crystal; space group; system; functional; result; expt.
Ni3Au2CuSn6; P-3m1, #164; -; PET-OMat-S (machine-learned potential); "single-crystal elastic constant C44 47.32 GPa; ν_VRH 0.323; longitudinal sound velocity vl (polycrystalline) 3.847 km/s; vt (polycrystal) 1.967 km/s; ΘD (elastic) 243.8 K"; -
Ti4VCN4; Immm, #71; -; DFT (r2SCAN); density of states within about 0.2 eV of the Fermi energy 0.459 states/eV per atom; -
Co3Pt; Pm-3m; -; DFT (r2SCAN); "density of states within about 0.2 eV of the Fermi energy 0.704 states/eV per atom; average vF 4.028 10⁵ m/s; spin polarisation near the Fermi level -73.76 %; highest spin moment of any atom 2.100 μ_B"; -
C54 TiSi2; -; uniaxial strain ∥ [001]: -3%, transverse dimensions constant; DFT-PBE; "density of states within about 0.2 eV of the Fermi energy 0.348 states/eV per atom; E_strain 17.99 meV per atom; uniaxial stress σ (positive in tension) -13.87 GPa"; -
CaIn2Se4; Aem2, #39; -; DFT-PBEsol; ΔHf -0.85 eV atom⁻¹; -
ZrAl3-type Pd3In; -; -; DFT (r2SCAN); cell volume per atom 16.0 A^3/atom; -
Mn2HfSi2; Pbcm, #57; -; DFT-PBE; ΔHf -0.61 eV atom⁻¹; -
Cu3In; Pm-3m; on the lattice of Cu3Ge; PET-MAD-S 1.6 (machine-learned potential); bulk elastic modulus 188 GPa; -
cubic perovskite BaNbO3; -; -; MACE-MPA-0 (machine-learned potential); ΔHf -2.91 eV atom⁻¹; -
ZnCdIn4Se8; C2; -; r2SCAN+rVV10; electron effective mass m* 0.14 m_e; -
KZnCoF6; C2/m, #12; -; PBE+U; net magnetization 0.00 Bohr magnetons per atom; -
CsCl-type CsAu; -; -; DFT (LDA); cell volume per atom 32.8 A^3/atom; volume 38.60 Å³/atom (293 K, diffraction)